DFT results

Calculations on SrBi2Nb2O9 in Cmc2_1 with vdW-DF3-opt2 yield a lattice constant a of 24.884 Å, a b-axis length of 5.562 Å and a lattice constant c of 5.565 Å. Measurements on it find a = 25, b = 5.506, c = 5.506 Å (diffraction, on the paper's own axes).

Calculations on Rh2Si in Pnma with PBE yield a mean atomic volume of 13 Å^3/atom.

With PBE+U, we obtain for spinel MnFe2O4 in Fd-3m a lattice constant a of 8.642 Å. As measured, it has a = 8.5 Å (spinel, bulk).

With LAK, we obtain for EuTiO3 in Pm-3m a spin moment at the Eu site of 6.72 μ_B.

Calculations on beta-NaFeO2-type ZnGeN2 with r2SCAN+D4 yield a lattice constant a of 5.431 Å, a b-axis length of 6.406 Å and a lattice constant c of 5.172 Å. As measured, it has a = 5.454, b = 6.441, c = 5.194 Å (diffraction, on the paper's own axes).

With PBE0, we obtain for anosovite-type Ta3N5 a mean atomic volume of 13 Å^3/atom. When it is measured, the volume is 12.73 Å³/atom (diffraction).

With HSE06, we obtain for vacancy-ordered double perovskite Cs2TeBr6 in Fm-3m (on the r2SCAN+rVV10 structure) a calculated Eg (direct) of 2.81 eV.

With B3LYP, we obtain for LaVI5O16 in P21/c a net magnetic moment μ of 0.0 μB/atom.

Calculations on Mg10Si3O14(OH)4 in Pnn2 with optB88-vdW yield an isotropic modulus of rigidity of 92.9 GPa, a Young's modulus (isotropic average) of 229 GPa, an isotropic Poisson's ratio of 0.232, an elastic stiffness constant C11 of 265 GPa, an elastic stiffness constant C12 of 64.7 GPa and an elastic stiffness constant C13 of 90.5 GPa. Experiment gives Mg10Si3O14(OH)4 (superhydrous B, Pnnm) a shear modulus of 96.99 GPa (Hill average of single-crystal elastic constants) and a Poisson's ratio of 0.24 (Hill average of single-crystal elastic constants).

With HSE06, corrected for spin-orbit coupling, we obtain for double perovskite Ba2MgWO6 a formation enthalpy of -2.8 eV per atom.

With PBEsol, we obtain for beta-brass (CuZn) an elastic stiffness constant C33 of 146 GPa, an elastic stiffness constant C44 of 98.0 GPa and an elastic stiffness constant C66 of 98.0 GPa. Measurements on it find a C44 of 82.4 GPa (298 K, adiabatic).

Calculations on δ-Ni2Si with PBE0 yield an elastic stiffness constant C33 of 379 GPa, an elastic stiffness constant C44 of 84.6 GPa and an elastic stiffness constant C66 of 115 GPa.